Q: What does LDA give for rutile VO2 (P42/mnm) (at 10 GPa)?
A: The volume is 9 Å³ per atom.
Measurements on VO2 (P42/mnm) at ambient pressure find a volume of 9.77 Å³/atom (diffraction).

Q: What does r2SCAN+D3(BJ) give for monoclinic GaInSe₂Te (Cm, No. 8) ((001) plane strained biaxially by -2.25%)?
A: The volume is 27 Å³ per atom.